{"compound": "ordered HfSe0.25S0.75Te", "system": "freestanding sheet, -2% biaxial strain in its plane", "method": "PBEsol", "N(E) within ~0.2 eV of EF [states/eV per atom]": 0.248, "total energy per atom referenced to zero strain [meV per atom]": 7.190, "mean normal membrane stress (tension positive) [N/m]": -1.146}
{"compound": "VH", "space_group": "Fm-3m, No. 225", "system": "on the lattice of NiH", "method": "PBE", "N(E) within ~0.2 eV of EF [states/eV per atom]": 0.702, "mean carrier speed at the Fermi energy [10⁵ m/s]": 3.527, "c11 [GPa]": 349.9, "c12 [GPa]": 394.8, "c44 [GPa]": -68.53}
{"compound": "AgTe", "space_group": "F-43m, No. 216", "method": "MS2", "N(E) within ~0.2 eV of EF [states/eV per atom]": 0.788, "mean carrier speed at the Fermi energy [10⁵ m/s]": 6.153}
{"compound": "TaWNb", "space_group": "Amm2", "method": "r²SCAN", "N(E) within ~0.2 eV of EF [states/eV per atom]": 0.938}
{"compound": "hcp Mg", "space_group": "P63/mmc", "system": "at 6 GPa", "method": "r²SCAN", "remark": "doubtful", "N(E) within ~0.2 eV of EF [states/eV per atom]": 0.302}
{"compound": "ordered Zr0.5Hf0.5MoSi2", "space_group": "Pmm2, No. 25", "method": "RPBE", "N(E) within ~0.2 eV of EF [states/eV per atom]": 0.547}
{"compound": "Ti3P2Se3", "space_group": "P-62m, No. 189", "method": "LDA", "N(E) within ~0.2 eV of EF [states/eV per atom]": 0.477}
{"compound": "ordered TiSi0.5Ge0.5", "space_group": "Pmmm, No. 47", "method": "LDA", "N(E) within ~0.2 eV of EF [states/eV per atom]": 0.573}
{"compound": "PdGeO2", "space_group": "R-3m, No. 166", "system": "+2.4% biaxial strain in the (0001) plane", "method": "PBEsol", "N(E) within ~0.2 eV of EF [states/eV per atom]": 0.586, "mean carrier speed at the Fermi energy [10⁵ m/s]": 2.753, "average in-plane normal stress (+ tensile, − compressive) [GPa]": 4.141}
{"compound": "PtHgIn", "space_group": "P3m1", "method": "r²SCAN", "N(E) within ~0.2 eV of EF [states/eV per atom]": 0.361}
{"compound": "Cd3Nb2Sb4", "space_group": "P-43m, No. 215", "method": "r²SCAN", "N(E) within ~0.2 eV of EF [states/eV per atom]": 0.747}
{"compound": "NbZrCN", "space_group": "P4/mmm, No. 123", "system": "-1.5% uniaxial strain along [001]", "method": "vdW-DF-cx", "N(E) within ~0.2 eV of EF [states/eV per atom]": 0.360, "mean carrier speed at the Fermi energy [10⁵ m/s]": 7.825, "total energy per atom referenced to zero strain [meV per atom]": 5.571, "applied uniaxial stress (σ > 0 for tension) [GPa]": -10.49}
{"compound": "ordered HfVSi1.5Ge0.5", "space_group": "Pm, No. 6", "method": "PBE", "N(E) within ~0.2 eV of EF [states/eV per atom]": 0.566}
{"compound": "Ga2NSb", "space_group": "P-4m2, No. 115", "method": "PBEsol", "N(E) within ~0.2 eV of EF [states/eV per atom]": 0.454, "mean carrier speed at the Fermi energy [10⁵ m/s]": 6.327}
{"compound": "In4Cu", "space_group": "I4/mmm, No. 139", "method": "PBEsol", "N(E) within ~0.2 eV of EF [states/eV per atom]": 0.443}
{"compound": "WNb2VC4", "space_group": "Pmm2, No. 25", "method": "LDA", "N(E) within ~0.2 eV of EF [states/eV per atom]": 0.677}
{"compound": "NiLaO3", "space_group": "Pm-3m, No. 221", "system": "at 2 GPa", "method": "PBEsol", "N(E) within ~0.2 eV of EF [states/eV per atom]": 0.300}
{"compound": "NbTiBa2O6", "space_group": "P4/mmm, No. 123", "method": "PBEsol", "N(E) within ~0.2 eV of EF [states/eV per atom]": 0.198}
{"compound": "ThCr2Si2-type Ru2BaAs2", "method": "LDA", "N(E) within ~0.2 eV of EF [states/eV per atom]": 0.369}
{"compound": "CrN", "space_group": "P63/mmc, No. 194", "system": "on the lattice of MoN", "method": "vdW-DF-cx", "N(E) within ~0.2 eV of EF [states/eV per atom]": 0.985, "mean carrier speed at the Fermi energy [10⁵ m/s]": 2.906, "spin polarization near the Fermi level [%]": 7.39, "maximum local spin moment [μ_B]": 0.303, "experiment": "unstrained CrN (orthorhombic antiferromagnetic, Pnma): ordered moment = 2.36 μB (for Cr, neutron diffraction)"}
{"compound": "Ga2In2N3Sb", "space_group": "Amm2, No. 38", "method": "PBE", "N(E) within ~0.2 eV of EF [states/eV per atom]": 0.190}
{"compound": "Cd3SnSe2Te2", "space_group": "P4mm, No. 99", "method": "rev-vdW-DF2", "N(E) within ~0.2 eV of EF [states/eV per atom]": 0.270}
{"compound": "Ni6Ge2P", "space_group": "P-62m", "system": "+1% biaxial strain in the (0001) plane", "method": "PBEsol", "N(E) within ~0.2 eV of EF [states/eV per atom]": 0.223, "total energy per atom referenced to zero strain [meV per atom]": 1.400, "average in-plane normal stress (+ tensile, − compressive) [GPa]": 1.449}
{"compound": "CsCl-type HgLi", "space_group": "Pm-3m, No. 221", "method": "PBE+D3", "N(E) within ~0.2 eV of EF [states/eV per atom]": 0.292, "mean carrier speed at the Fermi energy [10⁵ m/s]": 12.23, "Hill-averaged shear modulus GH [GPa]": 18.99, "isotropic Young's modulus in the Voigt–Reuss–Hill (VRH) scheme [GPa]": 48.01, "c11 [GPa]": 48.02, "c12 [GPa]": 26.93}